r²SCAN run on Cd2Hg3S3Se2 (space group Imm2), +1.2% biaxial strain in the (001) plane finished: a = 4.308 Å, b = 4.312 Å, c lattice constant = 29.36 Å, density ρ = 6.582 g/cm³, average nearest-neighbor distance ⟨d_NN⟩ = 2.586 Å, d_min(Hg–first shell) = 2.577 Å
PBEsol run on CaAl₂TiO₆ (space group R3, No. 146) finished: bulk modulus B_0 = 186 GPa
HSE06 run on ordered Ba₀.₂₅Sr₀.₇₅ZnO₂ (space group Pm, No. 6) (remark: doubtful: it includes the strain energy of another functional's geometry) finished: ΔH_mix relative to SrZnO₂ (Pnma) and BaZnO₂ (Pnma) = 8.912 meV atom⁻¹
r²SCAN run on ordered Sc₂Se₁.₅S₀.₅Te (space group C2, No. 5), +1% biaxial strain in the (010) plane finished: E_strain = 2.038 meV atom⁻¹, mean in-plane stress σ_∥ (positive = tensile) = 1.213 GPa
RPA@PBEsol run on FePtNi₂ (space group P4/mmm, No. 123) (remark: doubtful: it includes the strain energy of another functional's geometry) finished: E_f = -0.22 eV/atom
PET-OMAD-S (machine-learned potential) run on IrPt (space group P4/nmm) finished: bulk modulus B_0 = 305 GPa [measured: Ir0.5Pt0.5 (fcc solid solution, Fm-3m): bulk modulus 321 GPa (300 K, synchrotron XRD in diamond anvil cell)]
r²SCAN run on InGaAl₄N₃P₃ (space group Cm, No. 8), -3% uniaxial strain along [100] finished: E_strain = 7.690 meV atom⁻¹, uniaxial stress (+ tensile, − compressive) = -5.131 GPa
HISS run on GeSn₂Se₆ (space group C2/m, No. 12) finished: computed E_gap = 1.07 eV
PBEsol run on ordered Sr₀.₅Ca₀.₅N₂ (space group C2, No. 5) finished: E_f = -0.63 eV/atom
HSE06 run on MoTi₃CN (space group Amm2, No. 38) finished: computed E_gap = 0.00 eV
PET-OMat-S (machine-learned potential) run on NiCN2 (space group R-3m) finished: E_f = 0.18 eV/atom
HSEsol run on GaAl₂P₂N (space group Imm2, No. 44) finished: computed E_gap = 1.55 eV